DFT results

Th2Zn [I4/mcm, tetragonal] by PET-MAD-S 1.6 (machine-learned potential) -> bulk modulus K 66 GPa
η-W3Mn3C by DFT-PBEsol -> density of states within about 0.4 eV of the Fermi energy 0.954 states/eV per atom, spin polarization near E_F -5.05 %, largest single-site spin moment (m_max) 0.413 μ_B
InAlSb2 [P-4m2], neutral In vacancy, 32-atom cell by DFT-PBEsol -> average displacement of first-nearest-neighbor atoms away from the defect site -0.410 Å, maximum change in position of a host atom 0.470 Å
CaMgGe4O10 [P1, triclinic] by DFT-PBE (remark: doubtful) -> hole eff. mass (directional harmonic avg.) 3.903 m_e
Hf3AlN [Cmcm, orthorhombic] by revPBE -> density of states within about 0.4 eV of the Fermi energy 0.494 states/eV per atom
FeB-type titanium monosilicide, (1 0 0) slab, 6.5 Å film by DFT-PBE -> average nearest-neighbor distance 2.448 Å, slab thickness between the outermost nuclei 4.841 Å, smallest interatomic separation 2.382 Å
BaSrNF [R3m], (11-20) surface, 5.8 Å film by HSE06@PBE -> electron affinity (EA) 1.7 eV
B2 CoFe [Pm-3m], (110) surface, 12.1 Å film by DFT-r2SCAN -> γ_surf 2.7 J/m2
beta′-AuZn, neutral Au vacancy, 32-atom cell, Zn-rich by PET-OMAD-S (machine-learned potential) -> defect formation energy 0.1 eV
Mg2ZnO3 [P-3m1], N substituting for O (next to 1 Mg and 4 Zn), 16.7% N by TPSS (remark: doubtful: the moment doesn't fit the electron count, so bands are partly filled on this k-mesh) -> total magnetization of the cell 0.750 μ_B, largest single-site spin moment (m_max) 0.370 μ_B
Fe2Co3Cu3 [P4mm, tetragonal], neutral Fe vacancy (next to 4 Co and 8 Cu), 32-atom cell by DFT-r2SCAN -> density of states within about 0.4 eV of the Fermi energy 0.675 states/eV per atom, spin polarization near E_F -60.51 %, total magnetization of the cell 41.43 μ_B, largest single-site spin moment (m_max) 2.980 μ_B
In2Ga3As5 [I-4m2], (100) surface, 4.1 Å film by DFT-PBE -> electron affinity (EA) 3.6 eV
W8PS11Se4 [P3m1, trigonal] by DFT-r2SCAN -> calculated largest energy gap near the Fermi level 0.720 eV, calculated E_gap (HOMO-LUMO) 0.000 eV
Hg4ZnS5 [R3m, rhombohedral], (11-20) slab, 8.3 Å film by DFT-PBE -> electron affinity (EA) 4.8 eV
HfNbTi2O8 [Cmm2, orthorhombic] by DFT-PBEsol -> calculated band gap E_g 0.0 eV
W3MoSSe7 [P3m1, trigonal], neutral Se vacancy (site 4 of 7), 36-atom cell, from the pure elements by PBE+D3(BJ) -> defect formation energy 3.1 eV
TaSiAs [P4/nmm], neutral H interstitial, 24-atom cell by DFT-PBE -> maximum change in position of a host atom 0.117 Å
plumbous bromide [P3m1, trigonal], neutral Pb interstitial, 36-atom cell, Br-rich by r2SCAN+rVV10 -> defect formation energy 5.2 eV
L10 NiPt [P4/mmm, tetragonal] by r2SCAN+rVV10 (remark: doubtful: the cell and its end members may not have kept one structure) -> alloy formation energy referenced to the Fm-3m phases of platinum and nickel -126.4 meV/atom
α-cristobalite silicon(IV) oxide [P4_12_12, tetragonal], (0 0 1) slab, 7.0 Å film by DFT-PBEsol -> calculated band gap E_g 3.6 eV [expt.: bulk SiO2 (quartz, P3121): band gap = 9.0 eV (approximate)]
In2PAs [P3m1], (11-20) surface, 6.4 Å film by WC -> E_vac − E_VBM 5.3 eV
monoclinic Cu2GeS3 [Cc] by DFT-r2SCAN -> calculated lowest direct bandgap 0.449 eV [expt.: band gap = 1.59 eV (exciton photoluminescence)]
YSc3Al2N6 [P3m1], neutral Y vacancy, 48-atom cell, from the pure elements by DFT-r2SCAN -> defect formation energy 7.8 eV
chalcopyrite BeSiAs2, (1 1 0) slab, 3.8 Å film by LAK (remark: doubtful: it includes the strain energy of another functional's geometry) -> γ_surf 0.8 J/m2